Simulation summary

| crystal | symmetry | system | functional | result | measured |
|---|---|---|---|---|---|
| CaYbPBr | R3m | - | r2SCAN+rVV10 | cell volume per atom 25.6 Å^3/atom | - |
| PrAgSn | P63mc | - | r2SCAN | heat of formation -0.69 eV atom⁻¹ | - |
| Nb2IrSi2 | P4/mbm | - | r2SCAN | product of resistivity and electron mean free path along the least favourable axis 16.3 ×10⁻¹⁶ Ω m² | - |
| UTeI | Pmmn | - | r2SCAN+rVV10 shifted to the HSE06 gap | static refractive index n(0) 2.55; electronic contribution to the dielectric constant 6.52; index of refraction at 589 nm 2.19; long-wavelength birefringence 0.275; optical anisotropy Δn (589 nm) 0.467; photon energy at which the direct absorption coefficient reaches 1 μm⁻¹ 1.49 eV | - |
| Y3Pd2Ga3Ge | P-62m | - | r2SCAN | mean atoms-in-molecules (AIM) charge on Y 1.68 e; mean atoms-in-molecules (AIM) charge on Pd -1.50 e; mean atoms-in-molecules (AIM) charge on Ga -0.35 e; mean atoms-in-molecules (AIM) charge on Ge -0.98 e | - |
| CaVO(AsO4) | P21 | - | r2SCAN | elastic constant C44 61.0 GPa; elastic constant C55 49.6 GPa; elastic constant C66 54.7 GPa; elastic constant C15 -0.5 GPa; elastic constant C25 -0.4 GPa; elastic constant C35 -1.2 GPa | - |
| La3CuO | Pnma | - | r2SCAN | bulk modulus B 64 GPa | - |
| NbIrCuGa | F-43m | 193Ir Mössbauer spectrum | r2SCAN | δ(Ir) relative to metallic Ir 0.96 mm/s; nuclear quadrupole splitting of Ir 0.00 mm/s | - |
| CsSnI3 | Pnma | - | r2SCAN+rVV10 | Sn–I nearest-neighbor distance 3.13 angstrom; Cs–I nearest-neighbor distance 3.86 angstrom | - |
| Ni5Ga2Si | I4/mmm | - | r2SCAN | colour parameter L* 80; a* coordinate in CIELAB color space 1; colour coordinate b* 9; CIELAB chroma C* 9 | - |
| KTaB2O6 | Pmn21 | - | r2SCAN | average volume of potassium atoms by Bader partitioning 21.9 Å^3; average volume of tantalum atoms by Bader partitioning 9.0 Å^3; average volume of boron atoms by Bader partitioning 1.6 Å^3; average volume of oxygen atoms by Bader partitioning 16.8 Å^3 | - |
| Li2SnS3 | C2/c | - | HSE06 | calculated lowest direct bandgap 2.37 eV; calculated band gap in the presence of spin-orbit coupling 2.32 eV; calculated smallest direct gap including spin–orbit coupling (SOC) 2.37 eV | band gap 2.38 eV, band gap 2.38 eV (monoclinic) |